DFT results

Q: What does DFT-r2SCAN give for tetragonal TaRuRhAl in I-4m2, no. 119?
A: The crystal density is 11.64 g/cm3, the mean distance to the closest neighbouring atom is 2.681 Å, the lattice parameter a is 4.191 Å, the c lattice constant is 6.688 Å and the average of the 12 shortest interatomic distances from the Ru site is 2.775 Å.

Task: estimate the r2SCAN+D3(BJ) result for TaWS2Se2 in P3m1 (+3% biaxial strain in the (0001) plane, other dimensions held).
Answer: DOS within ~0.2 eV of E_F 0.441 states/eV per atom, strain energy 27.82 meV per atom and average in-plane normal stress (+ tensile, − compressive) 7.029 GPa

Task: estimate the r2SCAN-L result for tetragonal Nb3Ni2 in I4/mmm, no. 139.
Answer: volume 15.0 Å3/atom

Q: What does DFT-HSE06 give for rhombohedral Cs2RbMg3H9 in R-3m, no. 166 (-3% strain along [11-20], no Poisson relaxation)?
A: The calculated direct gap E_g,dir is 4.536 eV, the strain energy is 2.421 meV per atom and the tension-positive uniaxial stress is -1.649 GPa.

Task: estimate the B1WC result for orthorhombic InGaP2 in Cmmm, no. 65.
Answer: calculated direct gap E_g,dir 1.826 eV
As measured, Ga0.5In0.5P (alloy, F-43m) has a band gap of 1.98 eV.

Q: What does DFT-HSE06 give for rhombohedral NaAgYInI6 in R3, no. 146 (-2% (0001) biaxial strain)?
A: The lattice parameter a is 7.764 Å, the c lattice constant is 22.94 Å, the crystal density is 4.559 g/cm3, the mean distance to the closest neighbouring atom is 3.090 Å, the minimum first-shell distance around I is 3.028 Å and the distance from iodine to the furthest atom in its first coordination sphere is 3.543 Å.

Q: What does DFT-PBEsol give for tetragonal Zr4AgAl3 in I4/mmm, no. 139 (remark: without LO-TO splitting)?
A: The highest optical phonon frequency at Γ is 318 cm⁻¹.

Task: estimate the DFT-HSE06 result for tetragonal HfTi2Al4 in I4/mmm, no. 139.
Answer: calculated energy band gap 0.00 eV

Task: estimate the PET-OMAD-S (machine-learned potential) result for rhombohedral Mg2Zn3Al in R-3m, no. 166.
Answer: volume 16.5 Å3/atom

Q: What does DFT-PBEsol give for monoclinic CASN in P2_1, no. 4?
A: The electron effective mass is 1.05 m0.

Task: estimate the DFT-r2SCAN result for Ga4AlAs5 in I-4m2.
Answer: formation energy from the elements -0.49 eV atom⁻¹

Task: estimate the DFT-HSE06 result for tetragonal Mg2ZnO3 in I4/mmm, no. 139.
Answer: calculated energy band gap 4.28 eV

Task: estimate the PBEsol+DMFT result for tetragonal Pd4Ag3 in I4/mmm, no. 139.
Answer: calculated energy band gap 0.00 eV

Q: What does PET-OMat-S+D3(BJ) (machine-learned potential) give for trigonal InGa3Te2S2 in P3m1, no. 156 (at 6 GPa) (remark: without LO-TO splitting)?
A: The highest optical phonon frequency at Γ is 330 cm⁻¹.

Task: estimate the HISS+SOC result for monoclinic HfSi4C5 in Cm, no. 8.
Answer: DOS within ~0.2 eV of E_F 0.213 states/eV per atom

Q: What does DFT-HSE06 give for cubic LaAlBr6 in Fm-3m, no. 225?
A: The electron effective mass is 0.38 m0.

Task: estimate the vdW-DF3-opt1 result for monoclinic HfZrSnS6 in Cm, no. 8 (+2% (001) biaxial strain).
Answer: calculated energy band gap 0.38 eV

Q: What does GW (G₀W₀@r2SCAN) give for triclinic Bi4O7 in P-1, no. 2 (+2% (001) biaxial strain)?
A: The calculated energy band gap is 2.33 eV.
In experiments on unstrained Bi4O7 (P-1), the band gap is 1.89 eV (optical gap quoted from earlier work).

Q: What does PET-MAD-S 1.6 (machine-learned potential) give for Al4Sb3As in R-3m (at 6 GPa) (remark: without LO-TO splitting)?
A: The highest optical phonon frequency at Γ is 301 cm⁻¹.

Q: What does DFT-HSE06 give for tetragonal BeHgS2 in P-4m2, no. 115 (-2.25% strain along [001], no Poisson relaxation)?
A: The calculated energy band gap is 2.09 eV.

Q: What does DFT-r2SCAN give for trigonal Ba2Ni3 in P-3m1, no. 164 (remark: doubtful)?
A: The DOS within ~0.2 eV of E_F is 0.900 states/eV per atom.

Q: What does DFT-r2SCAN give for tetragonal LaPdSi in I4_1md, no. 109 (+2.25% strain along [110], no Poisson relaxation)?
A: The mean distance to the closest neighbouring atom is 2.722 Å, the minimum first-shell distance around La is 3.221 Å and the distance from lanthanum to the furthest atom in its first coordination sphere is 3.351 Å.

Task: estimate the optB86b-vdW result for orthorhombic Ra3CaO4 in Cmmm, no. 65.
Answer: electron effective mass 0.52 m0

Q: What does DFT-PBEsol give for tetragonal Ti2NbSi2 in P4/mbm, no. 127 (remark: without LO-TO splitting)?
A: The highest optical phonon frequency at Γ is 473 cm⁻¹.